DFT results

- RbNa$_{7}$Co$_{2}$O$_{6}$ (C2/m): GGA-PBE volume per atom 16.1 Å³ per atom; vs experiment: volume = 15.90 Å³/atom (diffraction)